First-principles data

DFT (PBEsol) predicts that PbSi₆C in P4̄2m has a volume of 19 Å³/atom.
DFT (PBEsol) gives ordered Hg₀.₄Zn₀.₆S₀.₄Te₀.₆ in Imm2 (+1% uniaxial strain along [100]) (remark: without LO-TO splitting) a highest zone-center phonon of 264 cm-1.
Measurements on unstrained CdSiO3 (P21/c) find a band gap of 5.1 eV (powder, 10 K, synchrotron UV-VUV luminescence excitation edge). hybrid DFT (HSE06) predicts that cadmium metasilicate (CdSiO₃) in Ibam (on the lattice of ZnSiO3) has a computed band gap of 4.1 eV.
HSE12s gives SrMgHfPt2 in I-4m2 a density of states within about 0.2 eV of the Fermi level of 0.528 states/eV per atom.